Calculated properties

When L12 Au3Ag (No. 221) is calculated with optB88-vdW, the Poisson's ratio from the Hill-averaged bulk and shear moduli is 0.420, the longitudinal sound velocity vl (polycrystalline) is 3.155 km s⁻¹, the transverse elastic wave velocity in the polycrystal is 1.173 km s⁻¹ and the elastic-constant Debye temperature TD is 151.8 K.
We ran DFT-PBE on L12 Mg3Sn and found that its Poisson's ratio from the Hill-averaged bulk and shear moduli is 0.264, its longitudinal sound velocity vl (polycrystalline) is 4.772 km s⁻¹, its transverse elastic wave velocity in the polycrystal is 2.702 km s⁻¹ and its elastic-constant Debye temperature TD is 315.4 K.
Measurements on Si (Fd-3m) at ambient pressure find a Poisson's ratio of 0.28 (298 K), a longitudinal speed of sound of 9.04 km/s and a transverse speed of sound of 5.35 km/s (298 K, isotropic average from elastic moduli). Measurements on Si (diamond, Fd-3m) at ambient pressure find a Debye temperature of 658 K. We ran r2SCAN+rVV10 on diamond cubic Si (Fd-3m) (at 1.5 GPa) and found that its Poisson's ratio from the Hill-averaged bulk and shear moduli is 0.232, its longitudinal sound velocity vl (polycrystalline) is 9.137 km s⁻¹, its transverse elastic wave velocity in the polycrystal is 5.396 km s⁻¹ and its elastic-constant Debye temperature TD is 658.5 K.
When InF3 (Pm-3m) is calculated with DFT-PBE, the Poisson's ratio from the Hill-averaged bulk and shear moduli is 0.323.
We ran DFT (r2SCAN) on half-Heusler ScNiSb (No. 216) and found that its Poisson's ratio from the Hill-averaged bulk and shear moduli is 0.231, its longitudinal sound velocity vl (polycrystalline) is 5.639 km s⁻¹, its transverse elastic wave velocity in the polycrystal is 3.338 km s⁻¹ and its elastic-constant Debye temperature TD is 414.7 K.
We ran DFT (LDA) on ordered Ba0.5Sr0.5TiO3 (No. 225) and found that its Poisson's ratio from the Hill-averaged bulk and shear moduli is 0.238, its longitudinal sound velocity vl (polycrystalline) is 7.934 km s⁻¹, its transverse elastic wave velocity in the polycrystal is 4.649 km s⁻¹ and its elastic-constant Debye temperature TD is 671.3 K.
In experiments on SrTiO3 (perovskite, Pm-3m), the longitudinal speed of sound is 8.03 km/s (isotropic aggregate value). In experiments on unstrained SrTiO3 (Pm-3m), the Poisson's ratio is 0.23 and the Debye temperature is 490 K. In experiments on unstrained SrTiO3 (perovskite, Pm-3m), the transverse speed of sound is 4.778 km/s (298 K, Hill average of single-crystal elastic constants, ultrasonic pulse). When STO (No. 221) (on the lattice of SrHfO3) is calculated with DFT-PBE, the Poisson's ratio from the Hill-averaged bulk and shear moduli is 0.174, the longitudinal sound velocity vl (polycrystalline) is 6.376 km s⁻¹, the transverse elastic wave velocity in the polycrystal is 4.005 km s⁻¹ and the elastic-constant Debye temperature TD is 542.4 K.
Experimentally, Mg2Ge (Fm-3m) has a Debye temperature of 492 K (from elastic constants measured by sound velocities at 80-300 K). When antifluorite Mg2Ge (Fm-3m) is calculated with DFT-PBE, the Poisson's ratio from the Hill-averaged bulk and shear moduli is 0.171, the longitudinal sound velocity vl (polycrystalline) is 5.919 km s⁻¹, the transverse elastic wave velocity in the polycrystal is 3.728 km s⁻¹ and the elastic-constant Debye temperature TD is 435.3 K.
In the lab, SrCl2 (Fm-3m) shows a Poisson's ratio of 0.292, a longitudinal speed of sound of 4.284 km/s (fluorite, single crystal, 298 K, isotropic Hill average from single-crystal elastic constants, Brillouin scattering), a transverse speed of sound of 2.168 km/s (fluorite, 300 K, isotropic Hill average from single-crystal constants, pulse ultrasonic elastic constants) and a Debye temperature of 238.4 K (fluorite, 300 K, from elastic constants, Hill average from single-crystal constants). We ran DFT (r2SCAN) on fluorite-type strontium chloride (No. 225) and found that its Poisson's ratio from the Hill-averaged bulk and shear moduli is 0.325, its longitudinal sound velocity vl (polycrystalline) is 4.353 km s⁻¹, its transverse elastic wave velocity in the polycrystal is 2.219 km s⁻¹ and its elastic-constant Debye temperature TD is 242.4 K.
In experiments on LaB6 (Pm-3m), the Poisson's ratio is 0.2 and the Debye temperature is 404 K (298 K, from elastic constants, derived from measured elastic constants). We ran DFT-PBEsol on lanthanum hexaboride (No. 221) and found that its Poisson's ratio from the Hill-averaged bulk and shear moduli is 0.203, its longitudinal sound velocity vl (polycrystalline) is 8.666 km s⁻¹, its transverse elastic wave velocity in the polycrystal is 5.293 km s⁻¹ and its elastic-constant Debye temperature TD is 805.6 K.
In the lab, unstrained CdTe (cubic, F-43m) shows a Debye temperature of 160 K. In the lab, unstrained CdTe (zincblende, F-43m) shows a Poisson's ratio of 0.41, a longitudinal speed of sound of 3.35 km/s and a transverse speed of sound of 1.7 km/s (300 K). We ran DFT (LDA) on sphalerite-type cadmium telluride (on the lattice of HgTe) and found that its Poisson's ratio from the Hill-averaged bulk and shear moduli is 0.341, its longitudinal sound velocity vl (polycrystalline) is 3.276 km s⁻¹, its transverse elastic wave velocity in the polycrystal is 1.611 km s⁻¹ and its elastic-constant Debye temperature TD is 167.3 K.
We ran revPBE on magnesium sulfide (No. 216) and found that its Poisson's ratio from the Hill-averaged bulk and shear moduli is 0.330, its longitudinal sound velocity vl (polycrystalline) is 6.317 km s⁻¹, its transverse elastic wave velocity in the polycrystal is 3.182 km s⁻¹ and its elastic-constant Debye temperature TD is 370.3 K.
When KNaGeF6 (No. 216) is calculated with DFT-PBEsol, the Poisson's ratio from the Hill-averaged bulk and shear moduli is 0.275, the longitudinal sound velocity vl (polycrystalline) is 4.475 km s⁻¹, the transverse elastic wave velocity in the polycrystal is 2.495 km s⁻¹ and the elastic-constant Debye temperature TD is 334.5 K.
As measured, Mg2Pb (Fm-3m) has a Poisson's ratio of 0.21 and a Debye temperature of 275 K (from elastic constants, from measured elastic constants). When antifluorite magnesium plumbide is calculated with r2SCAN+D3(BJ), the Poisson's ratio from the Hill-averaged bulk and shear moduli is 0.203, the longitudinal sound velocity vl (polycrystalline) is 4.035 km s⁻¹, the transverse elastic wave velocity in the polycrystal is 2.465 km s⁻¹ and the elastic-constant Debye temperature TD is 273.6 K.
When vacancy-ordered double perovskite Cs2SnBr6 (Fm-3m) is calculated with DFT-PBE, the Poisson's ratio from the Hill-averaged bulk and shear moduli is 0.270, the longitudinal sound velocity vl (polycrystalline) is 1.885 km s⁻¹, the transverse elastic wave velocity in the polycrystal is 1.057 km s⁻¹ and the elastic-constant Debye temperature TD is 102.9 K.
We ran DFT (LDA) on cubic perovskite cesium calcium fluoride and found that its Poisson's ratio from the Hill-averaged bulk and shear moduli is 0.280, its longitudinal sound velocity vl (polycrystalline) is 4.991 km s⁻¹, its transverse elastic wave velocity in the polycrystal is 2.759 km s⁻¹ and its elastic-constant Debye temperature TD is 354.7 K.
When Cu3Au-type Ag3Au is calculated with DFT-PBEsol, the Poisson's ratio from the Hill-averaged bulk and shear moduli is 0.377, the longitudinal sound velocity vl (polycrystalline) is 3.728 km s⁻¹, the transverse elastic wave velocity in the polycrystal is 1.659 km s⁻¹ and the elastic-constant Debye temperature TD is 218.2 K.
As measured, unstrained AlSb (F-43m) has a longitudinal speed of sound of 4.85 km/s (298 K), a transverse speed of sound of 2.84 km/s and a Debye temperature of 292 K. As measured, unstrained AlSb (zincblende, F-43m) has a Poisson's ratio of 0.33. When AlSb (F-43m) (on the lattice of GaSb) is calculated with DFT (r2SCAN), the Poisson's ratio from the Hill-averaged bulk and shear moduli is 0.276, the longitudinal sound velocity vl (polycrystalline) is 4.967 km s⁻¹, the transverse elastic wave velocity in the polycrystal is 2.761 km s⁻¹ and the elastic-constant Debye temperature TD is 298.5 K.
When ordered Sn0.125Ge0.875 (No. 215) is calculated with DFT-PBE, the Poisson's ratio from the Hill-averaged bulk and shear moduli is 0.213, the theoretical Vickers hardness (Hv, empirical model) is 5.823 GPa, the longitudinal sound velocity vl (polycrystalline) is 4.547 km s⁻¹, the transverse elastic wave velocity in the polycrystal is 2.745 km s⁻¹ and the elastic-constant Debye temperature TD is 307.2 K.
When Cs2CdPbF6 (No. 225) is calculated with DFT (LDA), the Poisson's ratio from the Hill-averaged bulk and shear moduli is 0.348, the longitudinal sound velocity vl (polycrystalline) is 3.992 km s⁻¹, the transverse elastic wave velocity in the polycrystal is 1.927 km s⁻¹ and the elastic-constant Debye temperature TD is 242.2 K.
We ran DFT-PBEsol on NaCsGeCl6 (No. 216) and found that its Poisson's ratio from the Hill-averaged bulk and shear moduli is 0.296, its longitudinal sound velocity vl (polycrystalline) is 3.113 km s⁻¹, its transverse elastic wave velocity in the polycrystal is 1.675 km s⁻¹ and its elastic-constant Debye temperature TD is 180.1 K.
As measured, ZrO2 (Fm-3m) has a Poisson's ratio of 0.32 (cubic). As measured, ZrO2 (phase not stated) has a longitudinal speed of sound of 7020 m/s, or 7.02 km/s (ceramic, sample density 5.70 g/cm3) and a transverse speed of sound of 3660 m/s (ceramic, sample density 5.70 g/cm3). When cubic zirconium dioxide is calculated with DFT (r2SCAN), the Poisson's ratio from the Hill-averaged bulk and shear moduli is 0.304, the longitudinal sound velocity vl (polycrystalline) is 8.148 km s⁻¹, the transverse elastic wave velocity in the polycrystal is 4.321 km s⁻¹ and the elastic-constant Debye temperature TD is 646.4 K.
We ran DFT-PBEsol on rock-salt tin monophosphide and found that its Poisson's ratio from the Hill-averaged bulk and shear moduli is 0.265, its longitudinal sound velocity vl (polycrystalline) is 4.940 km s⁻¹, its transverse elastic wave velocity in the polycrystal is 2.794 km s⁻¹ and its elastic-constant Debye temperature TD is 335.3 K.
In experiments on SiC (F-43m), the Poisson's ratio is 0.14 (3C (β)), the microindentation hardness is 2500 kgf/mm² (β, cubic), the longitudinal speed of sound is 11.2 km/s (cubic) and the Debye temperature is 1200 K (3C). In experiments on SiC (phase not stated), the transverse speed of sound is 7.6 km/s (macroscopically isotropic). We ran optB86b-vdW on 3C-SiC (F-43m) and found that its Poisson's ratio from the Hill-averaged bulk and shear moduli is 0.165, its theoretical Vickers hardness (Hv, empirical model) is 28.00 GPa, its longitudinal sound velocity vl (polycrystalline) is 12.05 km s⁻¹, its transverse elastic wave velocity in the polycrystal is 7.632 km s⁻¹ and its elastic-constant Debye temperature TD is 1143 K.